Computed values

- orthorhombic LuMoN3 (Ama2): r2SCAN meta-GGA atomic volume 14 Å^3/atom
- Al2SiS (I-42d): r2SCAN meta-GGA atomic volume 22 Å^3/atom
- cubic MnFePtGa (F-43m): TM atomic volume 13 Å^3/atom
- Lu3NbN4 (Cmmm): GGA-PBEsol atomic volume 12 Å^3/atom
- Bi2Te2Se (P21/m): r2SCAN meta-GGA atomic volume 34 Å^3/atom
- CuHg2InTe4 (Cm), +3.6% biaxial strain in the (010) plane: MACE-MPA-0 (machine-learned potential) atomic volume 36 Å^3/atom
- α-GeTe (R3m), at 1.5 gigapascals: GGA-PBEsol atomic volume 25 Å^3/atom [experiment: GeTe (Fm-3m) at ambient pressure: volume = 26.81 Å³/atom (diffraction)]
- trigonal AlB2N3 (P3m1), at 10 gigapascals: PBEsol+D3 atomic volume 7 Å^3/atom
- BaSrAgBi (F-43m), at 2 GPa: GGA-PBEsol atomic volume 31 Å^3/atom
- LuIr (P63/mmc): HSE12s atomic volume 21 Å^3/atom [experiment: LuIr (Pm-3m): volume = 18.50 Å³/atom (diffraction)]
- RbSnH (P21/m): r2SCAN meta-GGA atomic volume 31 Å^3/atom
- tetragonal GaPO4 (I-4): PET-OMAD-S (machine-learned potential) atomic volume 15 Å^3/atom [experiment: GaPO4 (P3121): volume = 12.74 Å³/atom (293 K, diffraction)]